Calculated properties

- Ni3In (Pm-3m): HSE calculated E_gap 0.00 eV; vs measured: Ni3In (P63/mmc): band gap 0 eV (a metal, no gap)
- MoNi₂Cu (I4/mmm, #139): MACE-MPA-0 (machine-learned potential) (remark: without LO-TO splitting) highest-frequency Γ mode without LO–TO splitting 253 cm^-1
- C₂Cl₄N₃P (Cmcm, #63): rVV10 calculated E_gap 3.47 eV
- Au3NbS2Se2 (Cmm2): RS-DDH calculated min. direct gap 1.912 eV